MACE-MPA-0 (machine-learned potential) gives A-gadolinia an atomic volume of 14.4 Å³ per atom. Experimentally, Gd2O3 (Ia-3) has a volume of 15.70 Å³/atom (diffraction).